{"compound": "BiCeLi3As", "space_group": "C2/m, #12", "method": "PET-OMat-S (machine-learned potential)", "volume [Å^3/atom]": 21.3}
{"compound": "low-temperature orthorhombic NiLa2O4", "method": "hybrid DFT (HSE06)", "remark": "doubtful: the run may have ended in a false, metastable or unconverged electronic or spin state", "calculated VBM–CBM gap [eV]": 0.00, "experiment": "optical gap = 4.0 eV (for charge-transfer excitations, at an unstated temperature)"}
{"compound": "Ga2Te5", "space_group": "I4/m, #87", "system": "tellurium-site niobium (3-fold site), substituted fraction x = 1/20", "method": "r²SCAN+rVV10", "total spin moment per cell [Bohr magnetons]": 1, "maximum local spin moment [Bohr magnetons]": 0.674}
{"compound": "RhMo2Ti2", "space_group": "I4/mmm, #139", "method": "DFT (r2SCAN)", "formation energy [eV per atom]": -0.51}
{"compound": "(11-20) Sc2SiS surface", "space_group": "R-3m, #166", "system": "thickness t = 7.4 Å", "method": "r²SCAN+rVV10", "surface formation energy [J m⁻²]": 1.56}
{"compound": "(110) ZnCoRuTa surface", "space_group": "F-43m, #216", "system": "thickness t = 16.9 Å", "method": "r²SCAN+rVV10", "work function φ [eV]": 4.75}
{"compound": "CuCd2P2O8", "space_group": "P-1, #2", "method": "TM", "magnetization M [μB/atom]": 0.08}
{"compound": "Si5GeSn4", "space_group": "Imm2, #44", "system": "neutral vacant tin site (site 3 of 4), 30-atom cell, chemical potentials of the pure elements", "method": "hybrid DFT (HSE06)", "remark": "doubtful: it includes the strain energy of another functional's geometry", "ΔEf [eV]": 3.66}
{"compound": "Zn3MgGe2Si2O12", "space_group": "P1, #1", "method": "MACE-MPA-0+D3(BJ) (machine-learned potential)", "isotropic aggregate VS [km s⁻¹]": 2.950, "Debye temperature ΘD from the average sound velocity [K]": 433.8}
{"compound": "Sn2Pt3S2Se8", "space_group": "P3m1", "system": "neutral Se interstitial, 45-atom cell, from the pure elements", "method": "HSE06+D3(BJ)", "remark": "doubtful: it includes the strain energy of another functional's geometry", "ΔEf [eV]": 1.08}
{"compound": "Nb3Ta4ZrN8", "space_group": "P3m1, #156", "method": "DFT (r2SCAN)", "remark": "doubtful", "electronic density of states near the Fermi level (within about 0.4 eV) [states/eV per atom]": 0.229}
{"compound": "(10-10) AlRuZr surface", "space_group": "P-62m, #189", "system": "thickness t = 8.4 Å", "method": "hybrid DFT (HSE06)", "remark": "doubtful: it includes the strain energy of another functional's geometry", "surface formation energy [J m⁻²]": 1.79}
{"compound": "L12 Pd3Cr", "system": "chromium-site cobalt, substituted fraction x = 1/8", "method": "DFT-PBEsol", "energy of substitution [eV]": 0.86}
{"compound": "CsInBr3", "space_group": "Fm-3m", "system": "(110) surface, 16.1 Å film", "method": "DFT (LDA)", "calculated Eg (direct) [eV]": 1.351}
{"compound": "(100) CuCs2BrCl6 surface", "space_group": "I4/mmm, #139", "system": "thickness t = 15.0 Å", "method": "DFT (r2SCAN)", "surface formation energy [J m⁻²]": 0.13}
{"compound": "Ni2TaTe3", "space_group": "P21/m, #11", "system": "atomically thin sheet, layer count 2", "method": "rVV10", "work function φ [eV]": 4.65}
{"compound": "Cd2SnGeAs4", "space_group": "I-42m", "system": "(100) surface, 5.9 Å film", "method": "PET-OMat-S (machine-learned potential)", "surface formation energy [J m⁻²]": 0.46}
{"compound": "La2RhSn4", "space_group": "Amm2", "system": "(010) surface, 4.6 Å film", "method": "hybrid DFT (HSE06)", "electronic density of states near the Fermi level (within about 0.2 eV) [states/eV per atom]": 0.461}
{"compound": "In3Te", "space_group": "R-3m, #166", "system": "neutral carbon interstitial defect, supercell size: 28 atoms", "method": "BEEF-vdW", "electronic density of states near the Fermi level (within about 0.4 eV) [states/eV per atom]": 0.381}
{"compound": "In2Zr9Sc", "space_group": "P4/mmm, #123", "system": "neutral zirconium-on-indium antisite, 24-atom cell, chemical potentials of the pure elements", "method": "MS0", "remark": "doubtful: it includes the strain energy of another functional's geometry", "ΔEf [eV]": 1.85}
{"compound": "B2 AlFe", "system": "iron-site iridium, substituted fraction x = 1/16", "method": "DFT (r2SCAN)", "remark": "doubtful", "energy of substitution [eV]": -3.49}
{"compound": "(11-20) Fe3Ti2Sb2 surface", "space_group": "R3m, #160", "system": "thickness t = 8.3 Å", "method": "hybrid DFT (HSE06)", "ionisation energy [eV]": 4.25}
{"compound": "Zr2TiSe3Te3", "space_group": "Cm", "system": "Br substituting for Se (next to 3 Zr), 1 in 9", "method": "PET-MAD-S 1.6 (machine-learned potential)", "remark": "doubtful: it includes the strain energy of another functional's geometry", "energy of substitution [eV]": -0.41}
{"compound": "AgPdF4", "space_group": "C2/c, #15", "system": "fluorine-site chlorine (2-fold site), substituted fraction x = 1/16", "method": "DFT-PBEsol", "remark": "doubtful: it relaxed to a cell whose proportions differ from the given one's by over 8%", "energy of substitution [eV]": 0.76}
{"compound": "CdK2GeSe4", "space_group": "I-42m, #121", "method": "hybrid DFT (HSE06)", "mh* (harmonic average over directions) [m₀]": 0.910}
{"compound": "La2Ba2SbAs", "space_group": "Cmcm, #63", "method": "DFT-PBEsol", "remark": "doubtful: it relaxed to a cell whose proportions differ from the given one's by over 8%", "longitudinal wave speed cL in a polycrystal [km s⁻¹]": 3.082, "isotropic aggregate VS [km s⁻¹]": 1.621, "Debye temperature ΘD from the average sound velocity [K]": 166.2}
{"compound": "SnGa2Sr5", "space_group": "Fmmm, #69", "method": "r²SCAN+SOC", "electronic density of states near the Fermi level (within about 0.4 eV) [states/eV per atom]": 0.748}
{"compound": "(010) Bi2Te2Se surface", "space_group": "P21/m, #11", "system": "thickness t = 10.8 Å", "method": "HSE12s", "remark": "doubtful: the cell's symmetry or starting geometry may have kept it from a lower structure", "ionisation energy [eV]": 5.51}
{"compound": "V2Ta5C7", "space_group": "R-3m, #166", "system": "carbon-site nitrogen (site 3 of 4), doped with 4.76% nitrogen", "method": "r²SCAN+SOC", "electronic density of states near the Fermi level (within about 0.4 eV) [states/eV per atom]": 0.380}
{"compound": "Sn7Fe3", "space_group": "Im-3m, #229", "system": "neutral tin-on-iron antisite, supercell of 40 atoms, under iron-rich conditions", "method": "DFT-PBEsol", "ΔEf [eV]": 0.79}
{"compound": "Co2ZnSi", "space_group": "Cmmm", "method": "TM", "electronic density of states near the Fermi level (within about 0.4 eV) [states/eV per atom]": 0.508}
{"compound": "4H-SiC", "space_group": "P63mc, #186", "system": "silicon-site sodium (site 2 of 2), substituted fraction x = 1/16", "method": "DFT (LDA)", "remark": "doubtful", "total spin moment per cell [Bohr magnetons]": 0.331, "maximum local spin moment [Bohr magnetons]": 0.041}